Simulation summary

Th₃Si₅H (#189) was studied in r²SCAN, where its volume equals 20.0 Å³ per atom.
sodium hafnium fluoride (Na₇Hf₆F₃₁) (#148) was studied in r²SCAN, where its volume equals 11.5 Å³ per atom.
titanium ruthenium silicide (TiRuSi) (#62) was studied in r2SCAN+rVV10, where its volume equals 14.3 Å³ per atom. Experimentally, TiRuSi (Ima2) has a volume of 14.16 Å³/atom (diffraction).
strontium mercury iodide (SrHgI) (#129) was studied in r2SCAN+rVV10, where its volume equals 34.2 Å³ per atom.
Within r2SCAN+rVV10, Tl4ZrS4 (P21/c) is found to have a volume of 28.8 Å³ per atom. Experiment gives Tl4ZrS4 (P-1) a volume of 26.31 Å³/atom (296 K, diffraction).
Within r²SCAN, Cs3Li3Sb2 (R-3m) is found to have a volume of 40.1 Å³ per atom.
Within r²SCAN, yttrium beryllium silicide (Y₃Be₂Si₄) (#189) is found to have a volume of 17.8 Å³ per atom.
intermetallic Na₃Ba₅Ir (#107) was studied in GGA-PBEsol, where its volume equals 46.3 Å³ per atom.
ScTaOs2 (Fm-3m) was studied in GGA-PBEsol, where its volume equals 15.8 Å³ per atom.
Ti2In5 (P4/mbm) was studied in r²SCAN, where its volume equals 21.6 Å³ per atom.
Within r²SCAN, intermetallic TiNb₁₆Cu (#162) is found to have a volume of 17.6 Å³ per atom.
Within r2SCAN+rVV10, SnMoO4 (P213) is found to have a volume of 15.6 Å³ per atom.
MoNbO₅Cl (#6) was studied in optB86b-vdW, where its volume equals 15.9 Å³ per atom.
yttrium indium silicide (Y₂InSi₂) (#127) was studied in r²SCAN, where its volume equals 21.8 Å³ per atom.
cesium tin fluoride (CsSnF₃) (#161) was studied in rev-vdW-DF2, where its volume equals 22.5 Å³ per atom. Measurements on CsSnF3 (P21/c) find a volume of 22.72 Å³/atom (296 K, diffraction).
Within r2SCAN+rVV10, Tl2GeI4 (Pbca) is found to have a volume of 40.3 Å³ per atom.